HSE06 predicts that Al3O5H (P-1) has a calculated least direct gap of 7.47 eV.
HSE06 predicts that V2Ba2O7 (P-1) has a calculated least direct gap of 5.28 eV, a density of 4.42 g/cm³ and an energy above competing phases of -21 meV/atom. In the lab, V2Ba2O7 (P-1) shows a band gap of 3.09 eV (powder, UV-visible absorption edge).
HSE06 gives Cu2CaTe2 (R-3m) a calculated least direct gap of 1.81 eV and a calculated band gap with spin-orbit coupling of 0.92 eV.
HSE06 predicts that AlBe10Cl3F20 (C2) has a calculated least direct gap of 6.99 eV.
HSE06 gives Al2Mg2Se5 (P-3m1) a calculated least direct gap of 2.14 eV and a calculated band gap with spin-orbit coupling of 2.00 eV.
HSE06 predicts that orthorhombic perovskite GaLaO3 has a calculated least direct gap of 5.57 eV. In experiments on GaLaO3 (Pnma), the band gap is 4.4 eV.
HSE06 gives Li3CuO2 (Ibam) a calculated least direct gap of 3.14 eV.
r2SCANh predicts that Sn5Ti4Ga4Zn4SiO30 (Amm2) has a calculated least direct gap of 3.84 eV and a density of 5.36 g/cm³.